crystal, space group, case, method, remark, highest Γ-point phonon frequency [cm^-1], observed
Ir3Ga, Pm-3m, -, DFT (PBEsol), without LO-TO splitting, 200, -
LaRu3GeSi, P63/mmc, -, SevenNet-l3i5 (machine-learned potential), without LO-TO splitting, 404, -
cubic perovskite SrSnO3, -, -, SCAN, without LO-TO splitting, 698, -
Ti4GaAl3, Cmmm, -, PET-OMAD-S (machine-learned potential), without LO-TO splitting, 329, -
ZnGeN2, R3m, -, DFT (PBE), without LO-TO splitting, 741, "ZnGeN2 (Pna21): highest zone-centre phonon 785.9 cm⁻¹ (single crystal, polarized micro-Raman)"
2H-SiC, -, +3.38% shear strain between [0001] and [1-100], revPBE, without LO-TO splitting, 809, "unstrained SiC (3-layer polytype, F-43m): highest zone-centre phonon 795 cm⁻¹ (Raman)"
MnCo2, P-3m1, -, PW91, without LO-TO splitting, 301, -
WSi2, Immm, on the lattice of TiSi2, SevenNet-l3i5 (machine-learned potential), without LO-TO splitting, 412, "WSi2 (I4/mmm): highest zone-centre phonon 450 cm⁻¹ (film, Raman scattering)"
WMoO6, P4mm, -, DFT (PBEsol), without LO-TO splitting, 1009, -
AuInAs2, P4/mmm, -, DFT (PBE), without LO-TO splitting, 171, -
Ca2Cl3Br, P3m1, -, PBE+D3(BJ), without LO-TO splitting, 281, -
HfZrRe2Si2, P-62m, -, SevenNet-0 (machine-learned potential), without LO-TO splitting, 447, -
ThZn2, P6/mmm, +1.2% shear strain between [1-100] and [11-20], DFT (PBEsol), without LO-TO splitting, 199, -
NiCuSbAs, P3m1, -, PET-OMat-S (machine-learned potential), without LO-TO splitting, 244, -
In2Al3P5, Imm2, -, DFT (PBEsol), without LO-TO splitting, 438, -
Mg2PI, R3m, -, PBE+D3(BJ), without LO-TO splitting, 412, -
Ga2TeSe, R3m, -, PBE+D3(BJ), without LO-TO splitting, 288, -
SrB6, Pm-3m, "-2.4% uniaxial strain along [110], other dimensions held", DFT (PBEsol), without LO-TO splitting, 1269, -
zinc-blende GeC, -, -, r2SCAN meta-GGA, without LO-TO splitting, 672, -
Be2Ta, Fd-3m, at 6 GPa, r2SCAN meta-GGA, without LO-TO splitting, 684, -
WPt, P4/mmm, -4.5% uniaxial strain along [110], optB88-vdW, without LO-TO splitting, 165, -
Pd2Ni2GeSi3, Pm, -, MACE-MPA-0 (machine-learned potential), without LO-TO splitting, 361, -
HfSTe, -, "2D sheet, +2.4% biaxial strain in its plane", DFT (PBEsol), without LO-TO splitting, 277, -
GeSn2N4, P21/m, -, PET-OMat-S (machine-learned potential), without LO-TO splitting, 807, -